Simulation summary

Within GGA-PBEsol, tetragonal Hf4TaN4 in I4/m is found to have an elastic constant C33 of 525.5 GPa, an elastic constant C44 of 125.3 GPa, a Poisson's ratio from the Hill-averaged bulk and shear moduli of 0.253, a longitudinal acoustic velocity (polycrystalline average) of 5.746 km s⁻¹, a transverse wave speed c_T in a polycrystalline solid of 3.303 km s⁻¹ and a Debye temperature from elastic constants of 473.1 K. Within r2SCAN meta-GGA, indium on the tin site in cubic MgRhCuSn in F-43m (12.5% In substitution) is found to have a D(E) averaged from about 0.4 eV below to about 0.4 eV above E_F of 0.397 states/eV per atom. Within DFT-LDA, bismuth on the selenium site in trigonal TaPtSe2Te2 in P-3m1 (on 1 of 8 sublattice sites) is found to have a D(E) averaged from about 0.4 eV below to about 0.4 eV above E_F of 0.441 states/eV per atom. Within GGA-PBEsol, a (100) slab of monoclinic Pb3Sn2S5 in C2/m (t_film = 10.6 Å) is found to have a CBM depth below vacuum of 4.8 eV. Niobium on the germanium site in alpha-cristobalite GeO2 (on 1 of 8 sublattice sites) was studied in PET-OMat-S+D3(BJ) (machine-learned potential), where its substitution energy E_sub equals -1.3 eV. Within r2SCAN meta-GGA, monoclinic Rb2CuCl2Br2 in P2_1/c (remark: doubtful: the moment doesn't fit the electron count, so bands are partly filled on this k-mesh) is found to have a maximum local spin moment of 0.468 μB. orthorhombic SrCd2 in Imma was studied in MACE-MPA-0 (machine-learned potential), where its volume per atom equals 30 Å³/atom. In experiments on it, the volume is 28.46 Å³/atom (diffraction). Neutral antisite tellurium on the tin sublattice (next to 1 Se and 5 Te) in triclinic Sn2Ge5Se3Te4 in P1 (28 atoms per supercell, pure elements as reference) was studied in HSE06 hybrid DFT (remark: doubtful: it includes the strain energy of another functional's geometry), where its defect formation enthalpy ΔH_f equals 0.9 eV. Within HSE06 hybrid DFT, a (0001) thin film of Ag3Ga2 (t ≈ 11 Å, outermost Ga atoms replaced with Al) (remark: doubtful: the cells may differ in a second way, such as a distortion that only some of them made, so their differences needn't come from the stated change) is found to have a work function φ of 4.4 eV. A (010) slab of orthorhombic Zr2TiN in Immm (t_film = 4.1 Å) was studied in PET-OMAD-S (machine-learned potential), where its surface energy equals 1.8 J m⁻². Within r2SCAN meta-GGA, platinum on the palladium site (site 1 of 3) in orthorhombic La2Pd3Si3 in Pmmn (on 1 of 12 sublattice sites) is found to have a D(E) averaged from about 0.4 eV below to about 0.4 eV above E_F of 0.548 states/eV per atom. Within PET-OMAD-S (machine-learned potential), cubic Sc2PdAg in Fm-3m is found to have a volume per atom of 18 Å³/atom. Within DFT-LDA, a (100) slab of tetragonal InAl4N5 in I-4 (t_film = 7.1 Å) is found to have an ionisation energy of 6.1 eV. Within GGA-PBEsol, silicon on the gallium site (site 3 of 3) in triclinic Ga3Al5P4As4 in P1 (on 1 of 6 sublattice sites) (remark: doubtful) is found to have a substitution energy E_sub of 1.2 eV. Within r2SCAN meta-GGA, Lu2Sc2InN5 in C2 is found to have a formation energy of -1.7 eV/atom. Within GGA-PBEsol, the (010) surface of La3Al4Ge2 in C2/m (6.5 Å film) is found to have a surface energy of 1.2 J m⁻². Within r2SCAN meta-GGA, orthorhombic Sr2Sc4S5O3 in Amm2 is found to have an electron effective mass m* of 0.66 m0. A (110) thin film of Co2AlSi (ca. 8 Å thick, in the ordered crystal's own setting, outermost Al sites occupied by Zn) was studied in HSE06 hybrid DFT, where its D(E) averaged from about 0.2 eV below to about 0.2 eV above E_F equals 0.244 states/eV per atom, its DOS spin polarization near E_F equals 3.21 % and its maximum local spin moment equals 1.456 μB. Within HSE06 hybrid DFT, a neutral chlorine-site vacancy (site 5 of 5) in monoclinic La2Cl5At in Pm (32-atom supercell) (remark: doubtful: this method may have relaxed the cell to another structure than the given one) is found to have a calculated largest energy gap near the Fermi level of 2.895 eV and a calculated energy separation between the highest filled and lowest empty states of 0.852 eV. A neutral silver-site vacancy (site 3 of 3) in tetragonal MgY4Ag5 in P4/mmm (40 atoms per supercell, pure elements as reference) was studied in r²SCAN+D3(BJ)-ATM, where its defect formation enthalpy ΔH_f equals 1.4 eV. Within DFT-LDA, a (010) slab of monoclinic Bi3AsTe3 in P2_1/m (t_film = 6.5 Å) (remark: doubtful: it includes the strain energy of another functional's geometry) is found to have a surface energy of 0.5 J m⁻². A neutral native cesium interstitial in trigonal Cs2IrPdO6 in P-3m1 (30-atom supercell) was studied in HSE06 hybrid DFT (remark: not the ground state; doubtful), where its calculated largest energy gap near the Fermi level equals 0.773 eV. Within GGA-PBEsol, orthorhombic SnCd3TeSe3 in Fmm2 is found to have a D(E) averaged from about 0.4 eV below to about 0.4 eV above E_F of 0.183 states/eV per atom. Neutral antisite selenium on the lead sublattice in orthorhombic PbCd3SSe3 in Pmm2 (32-atom supercell) was studied in HSE06 hybrid DFT, where its calculated largest energy gap near the Fermi level equals 1.829 eV and its calculated energy separation between the highest filled and lowest empty states equals 1.829 eV. Within DFT-LDA, Y5Ge6 in Cmmm is found to have a D(E) averaged from about 0.4 eV below to about 0.4 eV above E_F of 0.464 states/eV per atom. SrZnGa2Sn in Imm2 was studied in HSE06 hybrid DFT, where its calculated energy gap equals 0.0 eV. A (100) slab of tetragonal Zr6PdIn in I4/mmm (t_film = 4.4 Å) was studied in r2SCAN meta-GGA, where its work function φ equals 3.9 eV. A (010) slab of monoclinic InGa4AlSb6 in Cm (t_film = 19.6 Å) was studied in HISS+SOC, where its CBM depth below vacuum equals 3.7 eV. tetragonal MgLa2SiO6 in I4/m was studied in r2SCAN meta-GGA, where its calculated largest energy gap near the Fermi level equals 4.006 eV and its calculated energy separation between the highest filled and lowest empty states equals 4.006 eV. Beryllium on the lithium site in orthorhombic LiB6C in Amm2 (on 1 of 8 sublattice sites) was studied in r²SCAN+D3(BJ)-ATM (remark: doubtful), where its net spin magnetization integrated over the cell equals 0.111 μB and its maximum local spin moment equals 0.016 μB. A neutral gallium-site vacancy (5-fold site) in tetragonal Ba2InGa3Ge4 in P-4m2 (30 atoms per supercell, pure elements as reference) was studied in HSE06 hybrid DFT (remark: doubtful: it includes the strain energy of another functional's geometry), where its defect formation enthalpy ΔH_f equals 1.0 eV. trigonal Li3LaAs2 in P-3m1 was studied in HSE06 hybrid DFT, where its formation energy equals -1.2 eV/atom.